Computed values

r2SCAN+rVV10 gives YCoC (space group P42/mmc) a V/N of 15.1 A^3/atom. DFT (PBEsol) gives GeSn (space group P-6m2) a lattice parameter a of 4.306 Å, a unit cell dimension c of 7.105 Å, a theoretical density of 5.571 g/cc and an average nearest-neighbor distance ⟨dNN⟩ of 2.559 Å. DFT (PBEsol) gives HfFe4Cu (space group F-43m) a V/N of 12.3 A^3/atom. DFT (PBEsol) gives Cs2SnF6 (space group Fm-3m) a G_VRH of 5.75 GPa, a VRH-averaged elastic modulus E of 15.30 GPa, a C11 of 22.76 GPa, a C12 of 11.11 GPa and a C44 of 5.70 GPa. r2SCAN+D3(BJ)+SOC predicts that C4Ti2WZr (space group C2/m) has a V/N of 10.7 A^3/atom. DFT (PBEsol) predicts that NbO4P (space group C2/c) has an orientationally averaged effective hole mass (harmonic average) of 1.431 mₑ and a median energy of optical transitions of 5.708 eV. DFT (PBEsol) gives B6LaRu12 (space group R-3m) a formation energy per atom of -0.25 eV/atom. PET-OMat-S (machine-learned potential) gives Sc3Ni4Zn2 (space group C2/m) a G_VRH of 38.01 GPa, a VRH-averaged elastic modulus E of 101.7 GPa, a Poisson's ratio (Voigt–Reuss–Hill average) of 0.338, a polycrystalline longitudinal sound velocity of 5.025 km s⁻¹, an isotropic aggregate VS of 2.485 km s⁻¹ and an elastic-constant Debye temperature TD of 336.7 K. PET-MAD-S 1.6 (machine-learned potential) predicts that BaNiO3 (space group P63mc) (remark: doubtful) has a V/N of 13.2 A^3/atom. When it is measured, the volume is 13.20 Å³/atom (diffraction). r2SCAN+SOC gives AlAs3In3N (space group P3m1) (+2.4% equibiaxial strain in (0001), other strain components zero) an elastic strain energy of 13.15 meV atom⁻¹ and a mean in-plane stress (negative in compression) of 3.531 GPa. DFT (PBEsol) predicts that GaLaN2 (space group P3121) (under uniaxial strain of -3.6% in the [0001] direction) (remark: doubtful: two programs disagree under PBEsol) has an electron effective mass m* of 1.27 mₑ. PBEsol+DMFT predicts that CrRh3 (space group Pm-3m) ((001) in-plane biaxial strain of +1%) has a max. long-lived d moment (PM state) of 1.687 Bohr magnetons, a largest unscreened (instantaneous) d-shell local moment of 2.654 Bohr magnetons and a quasiparticle mass renormalization of 2.470.